tetragonal Rb3MnH5 in I4/mcm by r2SCAN+rVV10 (remark: not the ground state) => largest on-site spin moment 3.671 Bohr magnetons
tetragonal ReCr2O6(100) slab in P42/mnm, 9.0 Å thin film by vdW-DF-C09 => largest on-site spin moment 2.646 Bohr magnetons
NiBi2F8, sheet by SCAN+rVV10 => largest on-site spin moment 1.778 Bohr magnetons
GdVO4 in I41/amd by N12 => largest on-site spin moment 6.752 Bohr magnetons
Ca2Mn2O2SSe in P1 by r2SCAN+rVV10 => largest on-site spin moment 3.995 Bohr magnetons
orthorhombic IrF4 in Fdd2 by DFT-r2SCAN => largest on-site spin moment 0.533 Bohr magnetons
monoclinic CaFeOSe in P21 by revTPSS => largest on-site spin moment 3.260 Bohr magnetons; vs experiment: CaFeOSe (Cmc21): ordered moment = 3.52 μB (for Fe, 5 K, powder neutron diffraction)
MnO2 in Fd-3m, (001) surface, 6.0 Å film by DFT-r2SCAN (remark: not the ground state) => largest on-site spin moment 2.684 Bohr magnetons